[r2SCAN meta-GGA] tetragonal SnCeO4 in No. 129, superlattice, 2/2 stacking: mean electron mass = 0.34 m_e
[HSE06 hybrid DFT] Ca3Zn2Ga in P4/mmm, -1% biaxial strain in the (100) plane: volume = 25.1 Å³/atom
[HSE06 hybrid DFT] rhombohedral Al7N3Sb4 in No. 146: lowest optical phonon at the zone centre (negative if imaginary) = 80.79 cm⁻¹
[revTPSS] rhombohedral ordered Hf1.5Zr0.5Mo3Cr in No. 160: density of states within about 0.4 eV of the Fermi level = 0.650 states/eV per atom
[PET-OMat-S (machine-learned potential)] orthorhombic InKSe in No. 63, fixed KAuSe cell: lowest optical phonon at the zone centre (negative if imaginary) = -73.02 cm⁻¹
[DFT (PBEsol)] triclinic ordered InPSTe2.5Se0.5 in No. 1: longitudinal speed of sound in a polycrystal = 2.601 km/s, transverse speed of sound in a polycrystal = 1.396 km/s, elastic Debye temperature = 148.7 K
[r2SCAN+SOC] eta-AuSn4 in Ccce, +1.6% biaxial strain in the (010) plane, other dimensions held: density of states within about 0.2 eV of the Fermi level = 0.432 states/eV per atom, energy relative to the unstrained cell = 5.421 meV/atom, mean in-plane stress, positive in tension = 1.965 GPa
[HISS+SOC] K2CdPbO4 in P2/m: transverse speed of sound in a polycrystal = 2.671 km/s, elastic Debye temperature = 359.2 K
[BEEF-vdW] tetragonal V4Ti4C3N in No. 107: density of states within about 0.4 eV of the Fermi level = 0.718 states/eV per atom
[DFT-LDA] orthorhombic ordered AlAs0.25P0.75 in No. 25: mean electron mass = 0.30 m_e
[r2SCAN meta-GGA] BCT-ZnO, uniaxial strain ε = +0.8% along [001]: mean transverse strain = -0.361 %
[AM05] cubic Cu2LiGe in No. 225: volume = 12.2 Å³/atom; vs observed: volume 12.78 Å³/atom (diffraction)
[PET-OMat-S (machine-learned potential)] cubic ordered Mg0.75Hg0.25Te in No. 215, under an applied pressure of 6 GPa (remark: without LO-TO splitting): top optical phonon = 303 cm-1
[HSEsol+SOC] CaSF in C2/m (remark: doubtful): hole mass (harmonic mean over directions) = 1.109 m_e
[r2SCAN meta-GGA] tetragonal CoRuZrSc in No. 99: lattice constant a = 3.205 Å, lattice constant c = 6.311 Å, density = 7.588 g/cm³, mean distance to the nearest neighbour = 2.746 Å, mean distance from Ru to its 14 nearest neighbours = 2.952 Å
[PBEsol+DMFT] tetragonal Pt2Ti2Ca in No. 139, fixed CaZr2Pt2 cell: largest lasting moment of a d shell in the paramagnet = 0.176 μB, largest instantaneous moment of a d shell = 1.655 μB, mass enhancement of the quasiparticles = 1.173